hexagonal close-packed Sr by DFT (PBEsol) -> cell volume per atom 52.3 Å3/atom; vs experiment: Sr (Fm-3m): volume = 56.32 Å³/atom (diffraction)
zinc-blende AlP by revTPSS -> cell volume per atom 20.6 Å3/atom
rock-salt LaTe by MS2 -> cell volume per atom 33.2 Å3/atom; vs experiment: volume = 33.11 Å³/atom (diffraction)
cubic YSn₃ by PET-OMAD-S (machine-learned potential) -> cell volume per atom 25.1 Å3/atom
rock-salt SrO (Fm-3m) by PET-OMat-S (machine-learned potential) -> cell volume per atom 17.6 Å3/atom; vs experiment: volume = 17.19 Å³/atom (298 K, diffraction)
Pb (Fm-3m) by MS2 -> cell volume per atom 29.8 Å3/atom; vs experiment: volume = 30.32 Å³/atom (diffraction)
orthorhombic Rb6 Se2 Te1 (Immm) by DFT (PBEsol) -> cell volume per atom 44.5 Å3/atom
tetragonal Al2 As1 B1 P2 (I-4m2) by DFT-LDA -> cell volume per atom 17.5 Å3/atom
rock-salt SrTe (Fm-3m) by PET-OMAD-S (machine-learned potential) -> cell volume per atom 36.1 Å3/atom
delta-TiN, -2% axial strain in the [111] direction by GFN1-xTB (tight binding) -> cell volume per atom 9.1 Å3/atom; vs experiment: unstrained TiN (Fm-3m): volume = 9.49 Å³/atom (diffraction)
cubic Rb₂Se by PBE+D2 -> cell volume per atom 42.4 Å3/atom; vs experiment: volume = 42.97 Å³/atom (diffraction)
LiGa (Fd-3m), -3% biaxial strain in the (001) plane by r2SCAN meta-GGA -> cell volume per atom 14.1 Å3/atom; vs experiment: unstrained LiGa (Fd-3m): volume = 14.54 Å³/atom (diffraction)
zinc-blende BP (F-43m), -0.5% uniaxial strain along [111] by PBE+D3(BJ) -> cell volume per atom 11.4 Å3/atom; vs experiment: unstrained BP (F-43m): volume = 11.68 Å³/atom (diffraction)
tetragonal N3 Ti1 Zr2 (I4/mmm) by DFT (PBEsol) -> cell volume per atom 11.1 Å3/atom
hexagonal NbB₂, at p = 4 GPa by DFT (PBEsol) -> cell volume per atom 9.0 Å3/atom
beta-LiAl, at p = 20 GPa by r2SCAN meta-GGA -> cell volume per atom 12.5 Å3/atom
antiperovskite Sc3AlC (Pm-3m) by MS2 -> cell volume per atom 18.4 Å3/atom
α-Ti (P63/mmc) by r2SCAN meta-GGA -> cell volume per atom 17.3 Å3/atom; vs experiment: volume = 17.66 Å³/atom (diffraction)
cubic Al4 As3 P1 (P-43m) by PET-OMat-S+D3(BJ) (machine-learned potential) -> cell volume per atom 22.1 Å3/atom
cubic Sb4 Sc3 Y1 (Pm-3m) by PET-OMAD-S (machine-learned potential) -> cell volume per atom 25.6 Å3/atom
half-Heusler NbRuSb (F-43m) by DFT-LDA -> cell volume per atom 18.8 Å3/atom
WIr2Al (P4/mmm) by DFT (PBEsol) -> cell volume per atom 14.0 Å3/atom
calcite CaCO₃ (R-3c) by PBE+D3 -> cell volume per atom 12.5 Å3/atom; vs experiment: volume = 12.27 Å³/atom (diffraction)
trigonal Be1 Cd1 S1 Se1 (P3m1), -2.25% (0001) biaxial strain by optB86b-vdW -> cell volume per atom 20.3 Å3/atom
β-CoAl, +0.8% (001) biaxial strain by r2SCAN meta-GGA -> cell volume per atom 11.4 Å3/atom
AuCu3-type ScIn₃ (Pm-3m) by vdW-DF-C09 -> cell volume per atom 22.3 Å3/atom; vs experiment: volume = 22.18 Å³/atom (diffraction)
hexagonal Be (P6₃/mmc) by DFT (PBEsol) -> cell volume per atom 7.8 Å3/atom; vs experiment: volume = 8.11 Å³/atom (diffraction)
alpha-Ga, at p = 10 GPa by DFT (PBEsol) -> cell volume per atom 16.9 Å3/atom; vs experiment: Ga (Cmce) at ambient pressure: volume = 19.59 Å³/atom (diffraction)
O3-NaScO₂ (R-3m) by PW91 -> cell volume per atom 12.0 Å3/atom; vs experiment: volume = 11.77 Å³/atom (diffraction)
rhombohedral C1 N1 Na1 O1 (R3m), at p = 7.5 GPa by PW91 -> cell volume per atom 12.1 Å3/atom; vs experiment: C1 N1 Na1 O1 (R3m) at ambient pressure: volume = 13.93 Å³/atom (diffraction)
rhombohedral Br1 Cs1 F6 (R-3) by PW91 -> cell volume per atom 18.8 Å3/atom; vs experiment: volume = 17.48 Å³/atom (diffraction)
wurtzite ZnTe (P63mc) by DFT-LDA -> cell volume per atom 27.9 Å3/atom; vs experiment: volume = 27.59 Å³/atom (diffraction)